At the GLLB-SC level, a sheet of Sn2S3Se shows a CBM effective mass of 0.37 m0.

According to SOGGA, the Mn-Co-Mg compound Mn2CoMg [F-43m] (remark: not the ground state) has a bulk elastic modulus of 132 GPa.

At the HSE06@PBE level, KLaSn2O6 [I-42m] (-2% biaxial strain in the (001) plane) shows a calculated lowest direct band-gap energy E_dir of 3.671 eV.

According to r2SCAN, strontium magnesium oxide (SrMgO2) [Cmcm] has a CBM effective mass of 0.37 m0.

At the PET-MAD-S 1.6 (machine-learned potential) level, Zr4GeCdC2 [P-6m2] shows a volume of 17.5 Å³/atom.

According to HISS+SOC, the Sc-Ni-Zn compound Sc3Ni4Zn2 [C2/m] (constrained to the Sc3Pd4Zn2 lattice) has a calculated Eg of 0.00 eV.

According to r2SCAN, ordered SrNiSn0.5Si1.5 [Cm] ([100] axis strained uniaxially by +0.75%) has a calculated Eg of 0.00 eV.

According to HSE06, InAg2SbSe4 [Ama2] has a density ρ of 5.436 g/cc, an average nearest-neighbour interatomic distance of 2.601 Å, a cell parameter a of 8.348 Å, a unit-cell parameter b of 8.514 Å and a cell length c of 13.21 Å.

At the TPSS level, double perovskite WCuSr2O6 shows a mean density of states in a window of roughly ±0.2 eV centred on EF of 0.300 states/eV per atom.

According to r2SCAN+SOC, the Ca-Cd-Ga compound CaCdGa3 [I-4m2] has a volume of 20.9 Å³/atom.

According to optB88-vdW, KB2BiO6 [R-3] has a CBM effective mass of 1.17 m0.

According to PBEsol, tetrataenite (FeNi) has a mean density of states in a window of roughly ±0.2 eV centred on EF of 0.636 states/eV per atom, a ⟨vF⟩ of 4.494 10⁵ m/s, a spin polarisation near the Fermi level of -29.70 % and a max. atomic spin moment ms of 2.523 Bohr magnetons. In the lab, FeNi (alloy, Fm-3m) shows an ordered moment of 2.6 μB (for Fe, neutron diffuse scattering).

According to r2SCAN+D3(BJ), ordered ZrS0.8Se1.2 [P3m1] has a volume of 24.4 Å³/atom.

At the rVV10 level, LuScH2ClI3 [P3m1] (remark: without LO-TO splitting) shows an ω_max(Γ) of 1048 1/cm.

According to HSE06, ZrMgNa2SeS3 [C2/m] (C2/m ordering, 44% unlike pairs) has a relative energy E_rel (reference: Pm ordering) of 0.096 meV per atom.

At the PET-OMat-S (machine-learned potential) level, cesium lithium cobalt iodide (Cs2LiCoI6) [P-3m1] shows an enthalpy of formation of -1.03 eV per atom.